First-principles data

vdW-DF-cx predicts that the cesium copper fluoride Cs2CuF6 (Fm-3m) has a volume of 18.2 Å³/atom. Measurements on it find a volume of 19.41 Å³/atom (diffraction).

MACE-MPA-0+D3(BJ) (machine-learned potential) gives the rubidium indium zirconium oxide RbInZr2O6 (I-42m) (at a pressure of 4 GPa) a lowest optical phonon at the zone centre (negative if imaginary) of -140.3 cm⁻¹.

DFT-r2SCAN predicts that the strontium zirconium tin oxide Sr2ZrSnO6 (I4/m) (-0.75% (001) biaxial strain) has a mean electron effective mass of 0.54 m_e.

HSE06@PBE predicts that a freestanding sheet of tin sulfide SnS (constrained to the PbS lattice) has a calculated band gap of 1.82 eV.

PBE+D3(BJ) predicts that Al3NAs2 (I-4m2) has a volume of 17.9 Å³/atom.

WC predicts that MgPbSSe (P3m1) has a hole mass (harmonic mean over directions) of 0.590 m_e.

DFT-PBEsol gives Ba2ScSbO6 (P4/mmm) (remark: without LO-TO splitting) a highest zone-center phonon frequency of 704 cm-1.

DFT-r2SCAN predicts that WGeSi (Cm) (+1.6% uniaxial strain along [001], other dimensions held) has a calculated band gap of 0.00 eV.

MACE-MPA-0 (machine-learned potential) predicts that Co2PdNi2 intermetallic (R-3m) (at a pressure of 5 GPa) has a volume of 11.7 Å³/atom.

SevenNet-l3i5 (machine-learned potential) gives the barium indium niobium oxide Ba2InNbO6 (P4/mmm) a volume of 15.0 Å³/atom.

PW91 gives AlB5As6 (Amm2) (remark: doubtful) a density of states within about 0.4 eV of the Fermi level of 0.070 states/eV per atom.

HSE06@PBE gives B2 CsBr (-2.4% (110) biaxial strain) a calculated smallest direct gap of 5.799 eV. Experiment gives unstrained CsBr (Pm-3m) a band gap of 7.3 eV.

rev-vdW-DF2 gives the molybdenum vanadium telluride Mo3VTe8 (P-6m2) a net magnetic moment of 0.06 μB/atom.

PBE0@PBE predicts that MgGe2HfO5 (P3m1) has a calculated band gap of 3.06 eV.

DFT-PBE predicts that NiSi (Pm-3m) (on the lattice of NiAl) has a net magnetic moment of 0.00 μB/atom.

DFT-PBE gives SiO2 (P6422) (+4.5% (0001) biaxial strain) a lattice constant a of 5.337 Å, a lattice constant c of 5.276 Å, a density of 2.300 g/cm³, a mean distance to the nearest neighbour of 1.637 Å, a shortest distance from O to its first shell of neighbours of 1.637 Å and a longest distance from O to its first shell of neighbours of 1.637 Å. Experimentally, unstrained SiO2 (β-quartz, P6222) has a = 5.01, c = 5.47 Å (high-temperature phase) and a density of 2.53 g/cm³.